Computed values

Crystal & Symmetry & System & Theory & Result & observed \\
\hline
WMoN$_{2}$ (tungsten molybdenum nitride) & P3m1 & - & DFT (PBE) & volume 10.2 Å³ per atom & - \\
Sc$_{2}$BiAlO$_{6}$ (scandium bismuth aluminum oxide) & Cm & - & mBJ & hole mass (harmonic mean over directions) 1.401 m_e & - \\
gamma-copper(I) bromide & - & -1% uniaxial strain along [111] & DFT (PBEsol) & volume 21.7 Å³ per atom & unstrained CuBr (F-43m): volume = 23.03 Å³/atom (diffraction) \\
As$_{5}$In$_{8}$P$_{3}$ & Pm & Pm order with 54% unlike pairs & hybrid DFT (HSE06) & theoretical band gap 0.74 eV & - \\